First-principles data

Formula	Space group	Method	Result	experiment
Ba2Cd2As2Se	R-3m	PBE	crystal density 5.64 g cm⁻³; E<sub>compound</sub> − E<sub>competing</sub> phases 3 meV/atom; cohesive energy E<sub>c</sub> 3.04 eV atom⁻¹	-
K<sub>3</sub>Be<sub>2</sub>ZnAs<sub>3</sub>	P-62m, No. 189	r2SCAN+rVV10	magnetic moment 0.0 μB per atom	-
LiVSiO4	Imma	r2SCAN+U	largest atom-resolved magnetic moment 1.49 μ_B; net magnetization 0.00 T; energy by which FM order is favored over the best competing order -106 meV per magnetic atom	-
scheelite-type PbWO<sub>4</sub>	I4<sub>1</sub>/a, No. 88	G0W0 with spin-orbit coupling	theoretical band gap 4.7 eV	optical gap = 4.3 eV (exciton peak from polarized reflectivity)
Cs2AgAsCl6	P4mm	r2SCAN+rVV10	ΔE<sub>f</sub> -1.5 eV atom⁻¹	-
CsLiCdSe2	I-4m2	r2SCAN	mean atomic volume 29 Å³ per atom	-
ZrTe	P-6m2	r2SCAN	crystal density 7.49 g cm⁻³; E<sub>compound</sub> − E<sub>competing</sub> phases -25 meV/atom; cohesive energy E<sub>c</sub> 5.02 eV atom⁻¹; density of states at the Fermi level 0.12 per eV per atom	-
AgSnF<sub>6</sub>	P-1, No. 2	r2SCAN	energy required to liberate one F<sub>2</sub> molecule 3.03 eV per molecule; mass loss as F<sub>2</sub> in the first decomposition step 5.6 %	-
NaOH	Ama2	r2SCAN+rVV10	theoretical minimum direct band gap 4.50 eV	-
Ba(OH)<sub>2</sub>·H<sub>2</sub>O	Pm, No. 6	r2SCAN, on the structure from r2SCAN+rVV10, of the electrons alone	n (r²SCAN) 1.664; r2SCAN birefringence 0.082	-
Rb<sub>2</sub>NaCrCl<sub>6</sub>	Fm-3m, No. 225	r2SCAN+U+rVV10	magnetic moment 0.0 μB per atom	-
Cs2Ca(TeO3)2	R-3m	r2SCAN	theoretical band gap 4.2 eV	-